Calculated properties

- tetragonal CaAuSi [P4/nmm]: hybrid DFT (HSE06) volume 21.7 Å³/atom
- WHfMoO6 [P312]: DFT-PBEsol formation energy -2.31 eV/atom
- FeO [Cmc21], on the lattice of MnO: hybrid DFT (HSE06) (remark: doubtful: it relaxed to a cell whose proportions differ from the given one's by over 8%) largest spin moment on one atom 3.470 μB [lab value: FeO (Fm-3m): ordered moment = 4.03 μB (for Fe, for the composition Fe₀.₉₉O, at 8 K, by neutron diffraction, on a powder)]
- GaAs, [110], [001] shear strain component = +2.25%: vdW-DF3-opt1 energy relative to the unstrained cell 1.982 meV/atom, shear stress 1.250 GPa
- BaYSe2F [P4/mmm], -3% biaxial strain in the (001) plane, other dimensions held: DFT (r2SCAN) mean distance to the nearest neighbour 2.650 Å, shortest distance from Y to its first shell of neighbours 2.178 Å, longest distance from Y to its first shell of neighbours 2.178 Å
- monoclinic LiNaZnS2 [C2/c]: DSH calculated smallest direct gap 5.074 eV [lab value: LiNaZnS2 (alloy, P-3m1): band gap = 3.41 eV (UV-Vis transmission)]
- monoclinic ScPt2Si2 [C2/m]: MACE-MPA-0 (machine-learned potential) formation energy -0.95 eV/atom
- orthorhombic CoAuIn [Imma]: DFT-PBEsol bulk modulus 128 GPa
- rhombohedral CoPt3Al4 [R3]: PBEsol+DMFT largest lasting moment of a d shell in the paramagnet 0.530 μB, largest instantaneous moment of a d shell 1.414 μB, mass enhancement of the quasiparticles 1.483
- Lu2SiGeS2 [P-4m2]: DFT (r2SCAN) density of states within about 0.4 eV of the Fermi level 0.248 states/eV per atom, highest zone-centre vibration of the computed cell 326.0 cm⁻¹, energy of mixing from LuGeS and LuSiS in the P4/nmm structure 4.173 meV/atom
- cubic ordered Ta0.25Nb0.75NiGa [P-43m]: PBE0-1/3 calculated band gap 1.00 eV
- hexagonal Y2AuZnSi2 [P-6m2]: DFT (r2SCAN) formation energy -0.81 eV/atom